[DFT-r2SCAN] FeRh3Al4 (space group P4/mmm) (remark: the magnetic order is undecided): maximum magnetic moment on an individual atom = 1.98 Bohr magnetons, saturation magnetisation μ_0M_s = 0.06 T, absolute value of the spin polarization at E_F = 2 %, energy advantage of parallel spin alignment over the best alternative arrangement = -7 meV per magnetic atom
[DFT-r2SCAN] Ca2AgO3 (space group C2/m): calculated bandgap energy = 0.23 eV
[DFT-r2SCAN] L21-Ni2TiAl: r2SCAN electron-phonon resistivity at 300 K in the lowest-resistivity direction, including any SOC correction = 41.94 μΩ·cm
[a thermal average over PBEsol's bands (fitted to HSE06's, with spin-orbit coupling)] Ag2BeGeS4 (space group I-4): hole transport effective mass m*_σ from HSE06 bands = 1.306 m_e
[DFT-r2SCAN] ZnBeTe2 (space group P-4m2): max. principal κ_L (300 K, BTE, r2SCAN) = 21.24 W/(m K)
[Boltzmann equation in the hybrid HSE06] Ga2SnTe (space group I-42d), temperature: 300: average κ_L at 300 K (HSE06, BTE) = 8.41 W/(m K), smallest eigenvalue of κ_lat (HSE06, phonon BTE, T = 300 K) = 7.68 W/(m K), lattice thermal conductivity anisotropy ratio κ_max/κ_min at 300 K (BTE, HSE06) = 1.14, average phonon broadening relative to mode frequency at 300 K from the BTE with the HSE06 hybrid functional = 1.23 %, κ_C/(κ_P + κ_C) at 300 K (phonon BTE, HSE06) = 1.64 %
[G0W0 with spin-orbit coupling] Zr3SnO8 (space group P-43m): calculated bandgap energy = 6.07 eV
[r2SCAN+rVV10, at 300 K with vibrations] rock salt MgS: equilibrium volume at 300 K (r2SCAN + phonons) = 17.77 Å³/atom [experiment: volume 17.61 Å³/atom (diffraction)]
[an optimally tuned hybrid (PBE-based)] SrP (space group P-62m): tuned fraction of short-range exact exchange = 28.4 %, spread of the Wannier function used for tuning = 5.66 Å²
[DFT-r2SCAN] PrCrB4 (space group Pbam) (remark: without scattering by electrons or spins; metallic, and in good metals electrons carry most of the heat; the lattice part leaves out scattering by electrons, so may be too high): aa component of the lattice thermal conductivity tensor at 300 K (BTE with r2SCAN force constants) = 28.70 W/(m K), lattice thermal cond. κ_latt ∥ b (T = 300 K, r2SCAN, Boltzmann eq.) = 25.79 W/(m K), κ_ph ∥ c (300 K, BTE, r2SCAN) = 44.64 W/(m K), directionally averaged lattice thermal conductivity κ_l at 300 K for a monoisotopic composition (Peierls–Boltzmann equation, r2SCAN) = 33.91 W/(m K), max. principal κ_L (300 K, BTE, r2SCAN) = 44.64 W/(m K)
[strained cells' stresses (r2SCAN)] La2CdO4 (space group Fd-3m): longitudinal elastic stiffness given to AMSET = 149 GPa
[DFT-r2SCAN] CsTbCdSe3 (space group Cmcm): max. principal κ_L (300 K, BTE, r2SCAN) = 1.64 W/(m K), lattice thermal conductivity enhancement on isotopic purification at 300 K (r2SCAN) = 1.28 %
[r2SCAN+rVV10] In4Te3S2 (space group C2/m): shear modulus of elasticity = 23 GPa, modulus of elasticity = 60 GPa
[DFT-HSE06] ordered In1.5Ga0.5O3 (space group R-3): calculated minimum direct band gap = 3.14 eV
[DFT-r2SCAN] MgZn2Te3 (space group Cc): shear modulus of elasticity = 20 GPa, modulus of elasticity = 52 GPa
[DFT-HSE06] Ti3SnO8 (space group Immm): calculated minimum direct band gap = 3.44 eV, density = 5.03 g cm⁻³, energy above the lowest-energy combination of other phases = 50 meV per atom
[DFT-PBEsol] TaPt (space group Pmma): total magnetic moment per atom = 0.00 μ_B/atom
[r2SCAN, with independent particles] Sc4Mg3Fe (space group P4/mmm): imaginary part of the film's refractive index at 365 nm = 2.36, n (film, λ = 365 nm) = 1.67
[DFT-r2SCAN] perovskite CaRhO3 (100) (space group Pnma): surface formation energy = 1.48 J/m²
[DFT-r2SCAN] eulytine (Bi4Si3O12): K_0 = 65 GPa
[r2SCAN+rVV10] LaY3S6 (space group P21/m): aa component of the lattice thermal conductivity tensor at 300 K (BTE with r2SCAN force constants) = 2.87 W/(m K), lattice thermal cond. κ_latt ∥ b (T = 300 K, r2SCAN, Boltzmann eq.) = 5.13 W/(m K), κ_ph ∥ c (300 K, BTE, r2SCAN) = 3.64 W/(m K), phonon mean free path at 50% cumulative lattice thermal conductivity at 300 K (BTE, r2SCAN) = 40.8 nm, directionally averaged lattice thermal conductivity κ_l at 300 K for a monoisotopic composition (Peierls–Boltzmann equation, r2SCAN) = 3.89 W/(m K), four-phonon scattering rate of heat-carrying phonons normalized to their total rate at 300 K (Boltzmann equation, r2SCAN functional) = 3.7 %
[DD-r2SCANH with spin-orbit coupling] CuMg2InSe4 (space group Cm): calculated bandgap energy = 1.10 eV
[DD-r2SCANH with spin-orbit coupling] CuAl5Te8 (space group P-42m): calculated bandgap energy = 1.82 eV
[DFT-r2SCAN] Zn3Sb2 (space group C2/m): V/N = 25.3 Å³/atom
[r2SCAN+U] MgNiAs2O7 (space group P21/c): maximum magnetic moment on an individual atom = 1.70 Bohr magnetons, saturation magnetisation μ_0M_s = 0.00 T, energy advantage of parallel spin alignment over the best alternative arrangement = -2 meV per magnetic atom
[PET-OMAD, anharmonic (SCPH), on a structure that the potential relaxed and DFT didn't] Sc2BiSe (space group P63/mmc), temperature: 300: MLIP-based SCPH lowest static phonon frequency of the superlattice at 300 K = 36 1/cm, SCPH static frequency of the lowest cell-doubling phonon at 300 K with an MLIP = 36 1/cm, anharmonicity score σ^A with quantum zero-point fluctuations at 300 K from SCPH using an MLIP = 0.23, vibrational free energy at 300 K from SCPH with a machine-learned potential = -29.6 meV per atom, temperature above which the structure is dynamically stable by SCPH with a machine-learning interatomic potential = 0.0 K, anharmonicity measure σ^A at 300 K without zero-point motion (SCPH, machine-learned potential) = 0.22
[r2SCAN, harmonic] BaZn2O3 (space group Cmc21): minimum optical phonon frequency at q = 0 (r2SCAN, imaginary given as negative) = 63 1/cm, maximum Γ-point phonon frequency ω_max (r²SCAN, no non-analytic term correction) = 580 1/cm, softest cell-doubling zone-boundary phonon in r2SCAN (imaginary frequencies given as negative) = -16 1/cm, softest unstable phonon frequency calculated with the r2SCAN functional (negative, or 0 if there is none) = -16 1/cm, highest phonon frequency calculated with r2SCAN = 588 1/cm
[DFT-r2SCAN] Ti4CrTe2 (space group I4/mcm): K_0 = 88 GPa
[DFT-r2SCAN] Nb3As (space group P42/n): formation energy from the elements = -0.51 eV per atom
[DFT-HSE06] CaTi(BO3)2 (space group R-3), temperature: 300: c-axis lattice thermal conductivity at 300 K from the Boltzmann transport equation with HSE06 = 5.90 W/(m K)
[DFT-r2SCAN] Sc2TcSi2 (space group P4/mbm): calculated bandgap energy = 0.00 eV
[DFT-r2SCAN] Ti4WC5 (space group R-3m): shear modulus of elasticity = 214 GPa, modulus of elasticity = 514 GPa